Simulation summary

- Ti2Si3C5 (R3m, rhombohedral): r2SCAN volume 11.4 Å³/atom
- W3Ge2Si4 (Cm, monoclinic), biaxially strained by +2.25% in the (100) plane: LDA volume 14.1 Å³/atom
- AlBAs2 (Cm, monoclinic), biaxially strained by +0.5% in the (001) plane: PET-MAD-S 1.6 (machine-learned potential) volume 19.5 Å³/atom
- HfTi2VO8 (P2, monoclinic), -1% axial strain in the [010] direction: LDA volume 11.5 Å³/atom
- Cd2ZnSe3 (I-4m2), -1% biaxial strain in the (001) plane: MACE-MPA-0+D3(BJ) (machine-learned potential) volume 26.6 Å³/atom
- MoSeTe (P-6m2, hexagonal), biaxially strained by +2.25% in the (0001) plane: LDA volume 22.9 Å³/atom
- CoCrO4 (Cmcm, orthorhombic), biaxially strained by +0.8% in the (010) plane: MACE-MPA-0 (machine-learned potential) volume 12.9 Å³/atom [experiment: unstrained CoCrO4 (Cmcm): volume 11.92 Å³/atom (diffraction)]
- MgSnO2 (P4mm, tetragonal): PBE+D3(BJ)+U volume 17.1 Å³/atom